Within r2SCAN+D4, GaAlCl4 (P4/n, #85) is found to have a cell volume per atom of 27.4 A^3/atom.
Ta3VBC3 (Cmcm, #63) was studied in PBEsol, where its theoretical density equals 12.69 g/cm³ and its density of states at the Fermi energy equals 0.36 per eV per atom.
Within r²SCAN, Ac2ThO4Te (P4/mmm, #123) is found to have a magnetization M of 0.00 μB per atom.
As measured, Sb2S3 (Pnma) has a size of the birefringence of 0.61 (stibnite, single crystal, at 610 nm, difference of two measured principal indices) and a refractive index of 4.49 (stibnite, single crystal, at 589 nm, smaller of two measured principal indices). Within r2SCAN, of the electrons alone, at long wavelengths, stibnite (Sb2S3) (Pnma, #62) is found to have an optical birefringence of 0.911 and a refractive index (RI) of 3.272.
Within HSE06, Ba3Sc2O5S (P4/mmm, #123) is found to have a theoretical energy band gap of 3.83 eV.
Na2PtBr4 (P4/mmm, #123) was studied in rev-vdW-DF2, where its magnetization M equals 0.00 μB per atom.
CsGa2OF5 (I4_1md, #109) was studied in HSE06, where its cell volume per atom equals 14.6 A^3/atom.
CdSnI4 (R-3m, #166) was studied in optB86b-vdW, where its theoretical density equals 5.38 g/cm³ and its decomposition energy (negative if stable) equals 6 meV atom⁻¹.
Within r²SCAN, NaScTi2O6 (P2_1/m, #11) is found to have a magnetization M of 0.00 μB per atom.
YbHF (P-62m, #189) was studied in r²SCAN, where its magnetization M equals 0.00 μB per atom.
Li2ZrS3 (P-1, #2) was studied in r2SCAN, of the electrons alone, at long wavelengths, where its refractive index (RI) equals 2.673 and its optical birefringence equals 0.382.
LuZnSi (P-6m2, #187) was studied in r2SCAN+rVV10, where its formation enthalpy equals -0.63 eV atom⁻¹.
CsNaS (P4/nmm, #129) was studied in r2SCAN+rVV10 (remark: without LO-TO splitting), where its maximum zone-center phonon frequency (no LO-TO splitting) equals 223 1/cm.
RbNa2Ag3Sb2 (R-3m) was studied in r2SCAN+rVV10, where its theoretical density equals 5.32 g/cm³, its decomposition energy (negative if stable) equals -5 meV atom⁻¹ and its cohesive energy (E_coh) equals 2.63 eV atom⁻¹.
Na2ZnTe2 (Ibam) was studied in r2SCAN+rVV10 (remark: without LO-TO splitting), where its maximum zone-center phonon frequency (no LO-TO splitting) equals 196 1/cm.
Ba2BiNbO6 (R-3, #148) was studied in r²SCAN, where its magnetization M equals 0.00 μB per atom.
Within r²SCAN, Cd(HCO2)2 (Pnnm, #58) is found to have a formation enthalpy of -1.00 eV atom⁻¹.
Within DD-RSH-CAM with spin-orbit coupling, RbCaBi (P4/nmm, #129) is found to have a theoretical energy band gap of 1.51 eV.
ScRh3Ir2 (P-3m1, #164) was studied in r²SCAN, where its formation enthalpy equals -0.47 eV atom⁻¹.
Experimentally, BaSn3 (P63/mmc) has a band gap of 0 eV (metallic, no gap). Within PBE, BaSn3 (P63/mmc) is found to have a theoretical energy band gap of 0.00 eV.
Within HSE06 with spin-orbit coupling, ThCuBiO (P4/nmm, #129) is found to have a signed inversion gap at the HSE06 level (positive if normal, negative if inverted) of -0.47 eV and a HSE06 topological band gap of 0.00 eV.
Within r²SCAN, Cs2CuAuS3 (Pmma, #51) is found to have a magnetization M of 0.00 μB per atom.
Within r2SCAN+rVV10, Cs2CdSnF6 (Fm-3m, #225) is found to have a frequency of the highest optical mode at q = 0 neglecting LO–TO splitting of 443 1/cm, a dominant Raman peak position (120–400 cm⁻¹ window) of 295 1/cm, a scattering efficiency S of the strongest band at Raman shifts from 120 to 400 cm⁻¹ of 11.2 10⁻⁹ per cm and steradian, a combined scattering efficiency of all Raman peaks from 120 to 400 cm⁻¹ (longitudinal optical phonons omitted) of 11.8 10⁻⁹ per cm and steradian and an area fraction of the most intense Raman band in the 120–400 cm⁻¹ range among all bands above 50 cm⁻¹ (excluding longitudinal modes) of 4 %.
monoclinic TaNi3 was studied in r²SCAN, where its theoretical density equals 12.36 g/cm³, its cohesive energy (E_coh) equals 5.82 eV atom⁻¹ and its density of states at the Fermi energy equals 0.43 per eV per atom.
Within r²SCAN, Pt5CdP (P4/mmm, #123) is found to have a ħω_p (r²SCAN) of 4.39 eV, a 300 K resistivity of 8-nm-wide square nanowires calculated with the r²SCAN functional of 33.0 μΩ-cm, a phonon-limited resistivity at 77 K from the Ziman formula (r2SCAN) of 2.97 μΩ-cm, a temperature coefficient of the phonon-limited resistivity at room temperature in r2SCAN of 0.35 % per K, a τ_Drude (300 K, r2SCAN) of 16.5 fs and a ratio of the largest to the smallest principal resistivity of 1.19.
TiReO5(CN) (Cm) was studied in r2SCAN+rVV10, where its cell volume per atom equals 14.6 A^3/atom.
K2AuSb (Cmcm, #63) was studied in HSE06, where its theoretical smallest direct gap equals 1.59 eV.
HoRu2P2 (I4/mmm, #139) was studied in PBEsol, fully quasi-harmonic, where its direction-averaged CLTE (PBEsol, full QHA, T = 300 K) equals 8.5 ×10⁻⁶ K⁻¹.
NaMg2Se2Cl (Cmc2_1, #36) was studied in r2SCAN, for one domain at 0 K, where its unsigned longitudinal piezoelectric modulus d in the c direction equals 18.2 pC/N.
Within r²SCAN, RbGaSe2 (I4/mcm, #140) is found to have a theoretical energy band gap of 2.54 eV.
In the lab, NbSbO4 (stibiocolumbite, Pna21) shows a density of 5.68 g/cm³ (calculated from unit cell, X-ray). NbSbO4 (P-1, #2) was studied in r²SCAN, where its theoretical density equals 5.38 g/cm³ and its cohesive energy (E_coh) equals 5.63 eV atom⁻¹.
Within r²SCAN, TiSnOF4 (P4, #75) is found to have a magnetization M of 0.00 μB per atom.